First-principles data

When a molybdenum-on-copper substitution (Mo_Cu) in chalcopyrite AlCuTe2 (1 in 8) is calculated with DFT (r2SCAN), the lattice constant a is 6.074 Å and the lattice constant c is 12.03 Å.

We ran DFT (r2SCAN) on a germanium-on-sulfur substitution (Ge_S) in famatinite Cu3SbS4 (1 in 16) and found that its lattice constant a is 5.380 Å, its lattice constant c is 10.80 Å, its mean distance from the doped site to its 4 nearest neighbours is 2.479 Å and its change in volume per atom is 0.875 %.

When Ag substituting for Ru in RuRh4Al5 in P4/mmm (1 in 4) is calculated with DFT (r2SCAN), the lattice constant a is 2.987 Å, the lattice constant c is 14.91 Å, the mean distance from the doped site to its 8 nearest neighbours is 2.651 Å and the change in volume per atom is 0.740 %.

We ran DFT (r2SCAN) on an indium-on-silicon substitution (In_Si) (3-fold site) in monoclinic Cu4Hf3Si4 in C2/m (1 in 12) and found that its lattice constant a is 7.479 Å, its lattice constant b is 13.03 Å, its lattice constant c is 3.926 Å, its mean distance from the doped site to its 3 nearest neighbours is 2.547 Å and its change in volume per atom is 2.048 %.

When hexagonal ZrSc3 in P6_3/mmc is calculated with DFT (r2SCAN), the lattice constant a is 6.606 Å, the lattice constant c is 5.144 Å, the density is 3.862 g/cm³, the mean distance to the nearest neighbour is 3.185 Å and the shortest distance between two atoms is 3.185 Å.

We ran DFT (r2SCAN) on rhombohedral NbBe3 in R-3m and found that its lattice constant a is 4.561 Å and its lattice constant c is 21.01 Å. When it is measured, a = 4.561, c = 21.05 Å (hR12).

When a lutetium-on-dysprosium substitution (Lu_Dy) in cubic InAu2Dy in Fm-3m (1 in 8) is calculated with DFT (PBEsol), the lattice constant a is 6.888 Å, the mean distance from the doped site to its 8 nearest neighbours is 2.917 Å and the change in volume per atom is -0.361 %.

We ran DFT (r2SCAN) on Se substituting for Ga in zinc-blende GaP in F-43m (3.7% Se) and found that its lattice constant a is 5.469 Å, its mean distance from the doped site to its 4 nearest neighbours is 2.544 Å and its change in volume per atom is 0.962 %.

When a zinc-on-copper substitution (Zn_Cu) in tetragonal CuAuSrSi2 in I-4m2 (1 in 5) is calculated with DFT (r2SCAN), the lattice constant a is 4.279 Å, the lattice constant c is 10.21 Å, the mean distance from the doped site to its 4 nearest neighbours is 2.588 Å and the change in volume per atom is 0.736 %.

When hexagonal CuNiCo4 in P-6 is calculated with DFT (r2SCAN), the lattice constant a is 4.293 Å and the lattice constant c is 4.057 Å.

We ran DFT (r2SCAN) on tetragonal Al3Ga3Nb2 in P-4m2 and found that its lattice constant a is 3.805 Å and its lattice constant c is 8.579 Å.

When NdBi2O4I in P4/mmm is calculated with DFT (PBEsol), the lattice constant a is 3.946 Å, the lattice constant c is 9.498 Å, the density is 8.456 g/cm³, the mean distance to the nearest neighbour is 2.440 Å and the mean distance from Bi to its 4 nearest neighbours is 2.251 Å. When NdBi2O4I (P4/mmm) is measured, a = 3.96, c = 9.611 Å (diffraction).